Computed values

Calculations on Rh3Sn2Ge2 (I213) with DFT-r2SCAN yield a volume per atom of 17.9 A^3/atom.
Calculations on Cs2Ni2O3 (I4/mmm) with DFT-r2SCAN yield a volume per atom of 28.7 A^3/atom.
Calculations on BaCdS2 (Pnma) with r2SCAN+rVV10 yield a volume per atom of 26.3 A^3/atom. Measurements on it find a volume of 26.38 Å³/atom (diffraction).
With DFT-HSE06, we obtain for LiOH·H2O (C2/m) a volume per atom of 7.7 A^3/atom. As measured, it has a volume of 7.59 Å³/atom (diffraction).
Calculations on BaAu2GeSe4 (I222) with r2SCAN+rVV10 yield a volume per atom of 27.5 A^3/atom.
Calculations on CsPtRb (F-43m) with r2SCAN+rVV10 yield a volume per atom of 40.8 A^3/atom.
With r2SCAN+U, we obtain for AgF6Ti (C2) a volume per atom of 14.3 A^3/atom. As measured, AgF6Ti (P-1) has a volume of 14.10 Å³/atom (diffraction).
With DFT-r2SCAN, we obtain for AlNbZr (P4/nmm) a volume per atom of 19.4 A^3/atom.
Calculations on Al2Cr3S8Sc (R-3m) with DFT-r2SCAN yield a volume per atom of 18.8 A^3/atom.
Calculations on orthorhombic AsCa3N with r2SCAN+rVV10 yield a volume per atom of 21.1 A^3/atom. As measured, AsCa3N (Pnma) has a volume of 21.59 Å³/atom (diffraction).
Calculations on AuGd3O6 (P-1) with DFT-PBE yield a volume per atom of 14.4 A^3/atom. When AuGd3O6 (P-1) is measured, the volume is 14.15 Å³/atom (diffraction).
Calculations on BaCoFe7La (P-3m1) with DFT-r2SCAN yield a volume per atom of 19.0 A^3/atom.